crystal	space group	method	ΔHf [eV atom⁻¹]	expt.
pyrite-type platinum diarsenide	-	r²SCAN	-0.60	formation enthalpy -176 kJ/mol (give or take 0.051, at 298 K, from decomposition pressures by torsion effusion)
Ge4InBi3Te10	Pm	PET-MAD-S 1.6 (machine-learned potential)	-0.13	-